Computed values

At the HSE06@PBE level, SnPtS4 in P2/m (-1.5% biaxial strain in the (001) plane) shows a calculated direct gap Eg,dir of 1.589 eV.
According to DFT-PBEsol, CoAl2 in C2/c (same cell size and shape as CoIn2) (remark: doubtful) has a DOS within ~0.4 eV of EF of 0.755 states/eV per atom.
According to SevenNet-l3i5 (machine-learned potential), KScZr2O6 in Amm2 has a lowest ω_opt(Γ) (< 0 if imaginary) of -39.84 1/cm.
According to MACE-MPA-0 (machine-learned potential), W5Mo2N7 in P-6m2 (under 2 GPa) has an average volume per atom of 10 Å^3/atom.
At the rVV10 level, a 2D sheet of SnSb2Se2Te2 (remark: doubtful) shows an ionization potential of 4.7 eV.
At the PBE+D4 level, Ga2SeS in P-6m2 shows an E_f of -0.6 eV/atom.
At the WC level, PtAg in P-6m2 (+0.75% strain applied along the [0001] axis) shows an average volume per atom of 16 Å^3/atom.
At the DFT (r2SCAN) level, Ti3Mo3Co7 in R3m ((11-20) in-plane biaxial strain of +1.5%) shows an average volume per atom of 13 Å^3/atom.
According to DFT-PBEsol, LuRhCo in Imma (-3% biaxial strain in the (001) plane) has a magnetization M of 0.2 μ_B/atom.
According to DFT-PBE, InGa3N4 in P3m1 has a directionally averaged hole effective mass (harmonic mean) of 0.420 m_e.
At the PET-OMat-S (machine-learned potential) level, NaCl-type NaI ((110) in-plane biaxial strain of +2.4%) shows an average volume per atom of 36 Å^3/atom. Experiment gives unstrained NaI (Fm-3m) a volume of 33.90 Å³/atom (diffraction).
According to DFT-PBEsol, LuInAl2O6 in Cm (on the lattice of ScInAl2O6) has a calculated bandgap energy of 3.3 eV.
According to DFT-PBEsol, TaNb4C5 in Amm2 (same cell size and shape as TaNb4N5) has a DOS within ~0.2 eV of EF of 0.723 states/eV per atom.
At the DFT-PBE level, LaAgPbSb in P4/nmm (+3% biaxial strain in the (110) plane) shows an a-axis lattice constant of 4.687 Å, a lattice constant c of 10.43 Å, a crystallographic density Dx of 8.359 g/cm³, an average distance from each atom to its closest neighbor of 3.120 Å, a minimum distance from Ag to its nearest neighbors of 2.950 Å and a first-shell Ag bond distance (max.) of 3.575 Å.
According to DFT-PBE, AlB2-type ScB2 in P6/mmm has a DOS within ~0.2 eV of EF of 0.303 states/eV per atom and an average vF of 6.031 10⁵ m/s.
At the DFT-PBEsol level, FePtPdNi in Pmmm (+2.4% biaxial strain in the (100) plane) shows a first-shell Pd bond distance (max.) of 2.750 Å and a strain component in the direction normal to (100) of -3.087 %.
According to DFT-PBE, HfZr2V2N5 in R-3m has a DOS within ~0.2 eV of EF of 0.503 states/eV per atom.
At the DFT-PBEsol level, W3GeSi5 in Cm (+1.5% strain applied along the [010] axis) shows an average volume per atom of 14 Å^3/atom.
According to PET-OMAD-S (machine-learned potential), Sr2BN2I in R-3m (remark: without LO-TO splitting) has a highest-frequency Γ mode without LO–TO splitting of 1705 1/cm.
At the r2SCAN+D3(BJ) level, TeI2 in P4_2/mnm shows a CBM effective mass of 0.56 m_e.
According to SevenNet-l3i5 (machine-learned potential), HfTi2Mo3N6 in P3m1 (remark: doubtful: it relaxed to a cell whose proportions differ from the given one's by over 8%) has an average volume per atom of 10 Å^3/atom.
At the PBE+D3 level, Ag2PbAsI in P3m1 shows an average volume per atom of 28 Å^3/atom.
At the DFT-PBEsol level, Mn3CuF8 in P2/m shows a crystallographic density Dx of 4.281 g/cm³, an average distance from each atom to its closest neighbor of 2.011 Å, an a-axis lattice constant of 4.776 Å, a unit-cell parameter b of 3.250 Å, a lattice constant c of 9.504 Å and a conventional-cell β of 90.15 °.
According to DFT (r2SCAN), Fe7Co4Ni3 in P4/mmm has a calculated bandgap energy of 0.0 eV.
At the GW (G0W0 from PBE) level, hexagonal diamond Si in P6_3/mmc shows a calculated bandgap energy of 0.9 eV. In experiments on it, the band gap is 1.2 eV (4-layer polytype, optical transmission).
According to DFT-PBE, Sc2AsPO8 in I-4m2 (-0.75% biaxial strain in the (001) plane) has a calculated direct gap Eg,dir of 4.357 eV.
According to DFT-PBE, rutile FeF2 in P42/mnm (on the lattice of ZnF2) has a magnetization M of 1.3 μ_B/atom. When FeF2 (amorphous) is measured, the saturation moment per atom is 1.3 μB (film, approximate; saturated at high field, below 21 K, magnetization).
According to r2SCAN0, BaCaZr2O6 in P4/mmm (same cell size and shape as BaSrZr2O6) has a calculated direct gap Eg,dir of 6.310 eV.
At the DFT-PBEsol level, LaYAl2O6 in P4/mmm shows an average volume per atom of 10 Å^3/atom.
According to EAM (force field), Co2PtNi in C2/m (+3.6% biaxial strain in the (001) plane) has a strain-induced change in total energy of 14.23 meV/atom and a mean in-plane normal stress in the tension-positive convention of 4.657 GPa.
According to PBE+D3(BJ), Al2NP in P3m1 ((10-10) in-plane biaxial strain of +2.4%) has a calculated bandgap energy of 0.0 eV.
According to DFT-PBEsol, CoCuSi2 in Pmc2_1 has a first-shell Si bond distance (max.) of 2.632 Å.